Q: What does DFT (PBE) give for F substituting for O in RhO2 [P42/mnm] (1 in 16)?
A: The near-Fermi-level density of states (DOS, window half-width ≈ 0.4 eV) is 0.591 states/eV per atom.

Q: What does GFN1-xTB (tight binding) give for Al substituting for Ge in GeSi4C [P3m1] (1 in 4)?
A: The near-Fermi-level density of states (DOS, window half-width ≈ 0.4 eV) is 0.143 states/eV per atom.

Q: What does WC give for FeNi5O6 [C2/m, No. 12] (remark: not the ground state)?
A: The near-Fermi-level density of states (DOS, window half-width ≈ 0.4 eV) is 0.723 states/eV per atom, the spin polarization ratio near the Fermi energy is -54.67 % and the maximum site-projected spin moment is 3.817 Bohr magnetons.

Q: What does DFT (PBEsol) give for B2 YCu?
A: The near-Fermi-level density of states (DOS, window half-width ≈ 0.4 eV) is 0.704 states/eV per atom, the GH is 36.67 GPa, the aggregate Young's modulus Y (VRH) is 95.20 GPa, the elastic tensor component C11 is 122.2 GPa, the elastic tensor component C12 is 56.80 GPa and the elastic tensor component C44 is 39.60 GPa.
Measurements on it find a C11 of 113.4 GPa (300 K, experiment quoted from Morris et al. 2004), a C12 of 47.7 GPa and a C44 of 32.3 GPa (300 K, experiment quoted from Morris et al. 2004).

Task: estimate the PW91+SOC result for vanadium on the W site in WMoB4 [P-6m2, No. 187] (25% V substitution).
Answer: near-Fermi-level density of states (DOS, window half-width ≈ 0.4 eV) 0.314 states/eV per atom

Q: What does SCAN give for As on the Te site (AsTe) in InGaTe2 [R-3m, No. 166] (25% As substitution)?
A: The near-Fermi-level density of states (DOS, window half-width ≈ 0.4 eV) is 0.284 states/eV per atom.

Task: estimate the DFT (PBE) result for La2Pd3IrGe4 [P4mm].
Answer: near-Fermi-level density of states (DOS, window half-width ≈ 0.4 eV) 0.589 states/eV per atom

Q: What does DFT-LDA give for Nb2TiVO8 [Cm]?
A: The near-Fermi-level density of states (DOS, window half-width ≈ 0.4 eV) is 0.441 states/eV per atom, the spin polarization ratio near the Fermi energy is 45.81 % and the maximum site-projected spin moment is 1.219 Bohr magnetons.

Q: What does r2SCAN+rVV10 give for the neutral Se vacancy (VSe) (site 1 of 4) in TaMoSe4 [Cm, No. 8] (calculated in a cell of 36 atoms)?
A: The near-Fermi-level density of states (DOS, window half-width ≈ 0.4 eV) is 0.408 states/eV per atom.

Q: What does DFT-LDA give for LaMnCoGe [R3m, No. 160]?
A: The near-Fermi-level density of states (DOS, window half-width ≈ 0.4 eV) is 0.851 states/eV per atom, the spin polarization ratio near the Fermi energy is -10.33 % and the maximum site-projected spin moment is 2.006 Bohr magnetons.

Q: What does GFN1-xTB (tight binding) give for SiGe [Iba2, No. 45]?
A: The near-Fermi-level density of states (DOS, window half-width ≈ 0.4 eV) is 0.186 states/eV per atom.

Task: estimate the r2SCAN meta-GGA result for a neutral Nb-on-vanadium antisite defect (Nb_V) in VNbO4 [I41md, No. 109] (calculated in a cell of 36 atoms).
Answer: near-Fermi-level density of states (DOS, window half-width ≈ 0.4 eV) 0.255 states/eV per atom, spin polarization ratio near the Fermi energy 81.38 %, net spin magnetic moment per cell 12 Bohr magnetons and maximum site-projected spin moment 1.700 Bohr magnetons